DFT results

1. CuAl5 [P-1], on the lattice of AgAl5: HSE06 average DOS within approximately ±0.2 eV of the Fermi level 0.296 states/eV per atom
2. Sr2GeSe4 [Ama2], -0.75% biaxial strain in the (001) plane: HSE06 calculated E_g^dir 2.700 eV [experiment: unstrained Sr2GeSe4 (Ama2): band gap = 2.0 eV (optical)]
3. LaPdGe₂Si [I4mm], (100)-plane biaxial strain: +1%: HSE06 average DOS within approximately ±0.2 eV of the Fermi level 0.215 states/eV per atom, ⟨σ_∥⟩ (tension positive) 1.687 GPa
4. GeSi₂ [P3̄m1], (0001)-plane biaxial strain: +1%: r²SCANh calculated band gap 1.1 eV
5. GdAsO4 [I41/amd]: HSE06 (remark: without LO-TO splitting) highest phonon wavenumber at q = 0 (without LO–TO splitting) 894 1/cm [experiment: highest zone-centre phonon = 887 cm⁻¹ (polarised Raman)]
6. Ti₂Ge [P6₃/mmc]: LDA cell volume per atom 15 Å^3/atom
7. RbCN [Pmmn]: r²SCAN0 cell volume per atom 26 Å^3/atom
8. Nb₄N₅ [I4/m], (001)-plane biaxial strain: -1.6%: r²SCAN average DOS within approximately ±0.2 eV of the Fermi level 0.183 states/eV per atom, strain-induced change in total energy 11.55 meV atom⁻¹, ⟨σ_∥⟩ (tension positive) -10.80 GPa
9. Mg₅NbO₆ [C2/m]: r²SCAN+rVV10 (remark: doubtful: a missing or small moment may come from starting with too little spin, or none) ΔE_f -2.5 eV atom⁻¹
10. RbKZnSn [P2₁/m]: HSE06 unit-cell parameter a 6.797 Å, lattice parameter b 6.499 Å, unit-cell edge length c 7.240 Å, crystal density 3.347 g/cm3, mean NN distance 3.191 Å, interaxial angle β in the conventional cell 106.7 deg
11. N [P6₃/mmc], +1.5% uniaxial strain parallel to [112̄0]: r²SCAN+D3(BJ) (remark: doubtful: two programs disagree under rev-vdW-DF2) cell volume per atom 20 Å^3/atom
12. LaScAg₂F₈ [I4/mmm]: PBEsol cell volume per atom 14 Å^3/atom
13. In₄PAs₂Sb [I4̄]: GFN1-xTB (tight binding) (remark: without LO-TO splitting) highest phonon wavenumber at q = 0 (without LO–TO splitting) 317 1/cm
14. CdSnSTe [Cm]: PBEsol hole effective mass (harmonic mean over directions) 1.071 m₀
15. HgPbS₂ [P4̄m2]: r²SCAN lowest optical phonon frequency at Γ (imaginary shown as negative) 14.73 1/cm
16. KNaCdSn [F4̄3m]: PBEsol cell volume per atom 26 Å^3/atom